DFT results

Q: What does DFT-HSE06 give for Mg4MnBi2Te2 in P3m1, trigonal?
A: The calculated band gap is 1.02 eV.

Task: estimate the r2SCAN+rVV10 result for BaAuGaSe3 in Fdd2, orthorhombic.
Answer: calculated band gap 1.83 eV

Q: What does DFT-HSE06 give for Li3FeN2 in Cmce, orthorhombic?
A: The calculated band gap is 3.07 eV.

Q: What does DFT-HSE06 give for Ca2Bi2SiO4(PO4)2 in P1?
A: The calculated band gap is 4.51 eV.

Task: estimate the G0W0 with spin-orbit coupling result for Sr(CF4)6(PF6)2 in R-3.
Answer: calculated band gap 13.85 eV

Q: What does DFT-HSE06 give for ZnBeS2 in R3m, rhombohedral?
A: The calculated band gap is 3.89 eV.

Task: estimate the DFT-r2SCAN result for V2CuSn in P-1.
Answer: calculated band gap 0.00 eV

When U3Si (phase not stated) is measured, the band gap is 0 eV (metallic, no gap).
Q: What does DFT-r2SCAN give for U3Si in Immm, orthorhombic (no spin)?
A: The calculated band gap is 0.00 eV.

As measured, Mg2Ge2O4(O2) (Pbca) has an optical gap of 5.68 eV (polycrystal, 295 K, diffuse reflectance).
Task: estimate the DD-RSH-CAM with spin-orbit coupling result for Mg2Ge2O4(O2) in C2.
Answer: calculated band gap 6.08 eV

Task: estimate the DFT-HSE06 result for quartz-type BPO4 in P3_121, trigonal.
Answer: calculated band gap 9.31 eV

Task: estimate the r2SCAN+rVV10 result for Zn2Al2PN5 in P1, triclinic.
Answer: calculated band gap 3.66 eV

Q: What does DFT-r2SCAN give for Mo4C in P2/m, monoclinic?
A: The calculated band gap is 0.00 eV.

Q: What does DFT-HSE06 give for ordered K0.75Li0.25Ge in Pnma, orthorhombic?
A: The calculated band gap is 1.71 eV.

Task: estimate the r2SCAN+rVV10 result for HfSbPS6 in P-1, triclinic.
Answer: calculated band gap 1.29 eV

Task: estimate the DFT-HSE06 result for TlMg2OsO6 in R-3.
Answer: calculated band gap 2.27 eV

Task: estimate the DFT-HSE06 result for Ag2SeO4 in Fddd, orthorhombic.
Answer: calculated band gap 2.39 eV

As measured, TiSnO3 (R-3) has a band gap of 1.82 eV (powder, diffuse reflectance).
Q: What does G0W0 with spin-orbit coupling give for ilmenite-type TiSnO3 in R-3?
A: The calculated band gap is 2.84 eV.

Q: What does DD-RSH-CAM with spin-orbit coupling give for Rb2GeF6 in I-42m, tetragonal?
A: The calculated band gap is 8.72 eV.

Task: estimate the DD-RSH-CAM with spin-orbit coupling result for ZnBe3P2N6 in P1.
Answer: calculated band gap 6.89 eV

Q: What does DFT-HSE06 give for Mg5Cd2Fe2S10 in P-3m1?
A: The calculated band gap is 1.33 eV.

Task: estimate the DFT-r2SCAN result for ZrCo3Ge3 in R-3m, rhombohedral.
Answer: calculated band gap 0.00 eV

Q: What does GW (G0W0 from r2SCAN) give for CsBaSi2NH6F22 in P1, triclinic (start: r²SCAN)?
A: The calculated band gap is 10.79 eV.

Task: estimate the DFT-HSE06 result for Ba5SrAuScHf2Ti2O18 in Cm.
Answer: calculated band gap 3.07 eV

Task: estimate the DFT-HSE06 result for La2Mn2ThP2O4 in I4/mmm.
Answer: calculated band gap 1.74 eV

Task: estimate the DFT-HSE06 result for Ni2N3O3F7 in Cm, monoclinic.
Answer: calculated band gap 2.56 eV

Task: estimate the DFT-r2SCAN result for LiLa3HfTiO9 in Pc.
Answer: calculated band gap 3.88 eV

Task: estimate the DFT-HSE06 result for Sr4Sb2Te in I-42d, tetragonal.
Answer: calculated band gap 1.98 eV

Task: estimate the DFT-r2SCAN result for Ba4CoFeN4 in P21/m.
Answer: calculated band gap 0.00 eV

Task: estimate the TASK result for KLaAg6Sc3TaO12 in P312, trigonal.
Answer: calculated band gap 2.86 eV

Task: estimate the HSE06 with spin-orbit coupling result for ThTe2 in Pnma, orthorhombic.
Answer: calculated band gap 0.21 eV

Experimentally, ZnSc2S4 (Fd-3m) has a band gap of 2.07 eV (powder, diffuse reflectance).
Task: estimate the DFT-HSE06 result for ZnSc2S4 in P4/mmm, tetragonal.
Answer: calculated band gap 0.15 eV

Task: estimate the DFT-HSE06 result for Cu2InGaS4 in I-4.
Answer: calculated band gap 1.67 eV